compound & symmetry & case & functional & remark & result & experimental value \\
\hline
monoclinic InAl2Sb3 & No. 6 & - & CAM-B3LYP & - & calculated largest eigenvalue gap in the neighborhood of the Fermi level 3.912 eV; calculated highest occupied to lowest unoccupied eigenvalue gap 3.912 eV & - \\
triclinic Ca2AlGeAs & No. 2 & P substitutional on As, 1-in-6 replacement & r2SCANh & - & calculated largest eigenvalue gap in the neighborhood of the Fermi level 0.555 eV; calculated highest occupied to lowest unoccupied eigenvalue gap 0.555 eV & - \\
triclinic Sc13Ag13S2O24 & No. 2 & small pair separation & HSE06 & - & calculated largest eigenvalue gap in the neighborhood of the Fermi level 3.375 eV; calculated highest occupied to lowest unoccupied eigenvalue gap 3.375 eV; pair interaction energy (negative = attractive) -0.248 eV & - \\
orthorhombic Ba4GaTaO8 & No. 65 & Rb substitutional on Ba (site 1 of 2), doped with 12.5% rubidium & BEEF-vdW & - & calculated largest eigenvalue gap in the neighborhood of the Fermi level 3.687 eV; calculated highest occupied to lowest unoccupied eigenvalue gap 0.000 eV & - \\
trigonal ordered Ga0.625Al0.375Te0.125Se0.875 & No. 156 & Br substitutional on Se (site 3 of 7), 1-in-21 replacement & HSE12s & doubtful & calculated largest eigenvalue gap in the neighborhood of the Fermi level 0.595 eV; total spin moment ms of the cell 1 μB & - \\
BaTa2O6 & P-31m & Ru substituting for Ta, 16.7% Ru & r2SCANh & - & calculated largest eigenvalue gap in the neighborhood of the Fermi level 2.815 eV; calculated highest occupied to lowest unoccupied eigenvalue gap 2.815 eV; total spin moment ms of the cell 3 μB; largest on-site spin moment 2.167 μB & undoped BaTa2O6 (orthorhombic): band gap = 4.1 eV \\
Ag6TaNbTe8 & P-4m2 & - & HSE06 & - & calculated largest eigenvalue gap in the neighborhood of the Fermi level 1.825 eV; calculated highest occupied to lowest unoccupied eigenvalue gap 1.825 eV & - \\
rhombohedral SrBi2Al2O7 & No. 155 & neutral O-site vacancy (2-fold site), supercell size: 48 atoms & HSE06 & - & calculated largest eigenvalue gap in the neighborhood of the Fermi level 2.580 eV; calculated highest occupied to lowest unoccupied eigenvalue gap 2.580 eV & - \\
triclinic BaAg2SiSTe3 & No. 1 & Bi substitutional on Te (site 3 of 3), doped with 8.33% bismuth & r2SCAN50 & doubtful & calculated largest eigenvalue gap in the neighborhood of the Fermi level 2.706 eV & - \\
wolframite-type MgMoO4 & - & Bi substitutional on Mo, 1-in-4 replacement & HSE06 & - & calculated largest eigenvalue gap in the neighborhood of the Fermi level 2.761 eV; calculated highest occupied to lowest unoccupied eigenvalue gap 0.000 eV; total spin moment ms of the cell 1 μB; largest on-site spin moment 0.385 μB & undoped MgMoO4 (C2/m): band gap = 4.97 eV (single crystal, optical absorption edge) \\
cubic ordered Mg0.75Hg0.25Te & No. 215 & Se substitutional on Te, 1-in-16 replacement & r2SCANh & - & calculated largest eigenvalue gap in the neighborhood of the Fermi level 2.050 eV; calculated highest occupied to lowest unoccupied eigenvalue gap 2.050 eV & - \\
orthorhombic Zr2N2O & No. 71 & with +3% equibiaxial strain parallel to (100) in the ordered crystal's frame & r2SCAN & - & calculated largest eigenvalue gap in the neighborhood of the Fermi level 2.329 eV; calculated highest occupied to lowest unoccupied eigenvalue gap 2.329 eV & - \\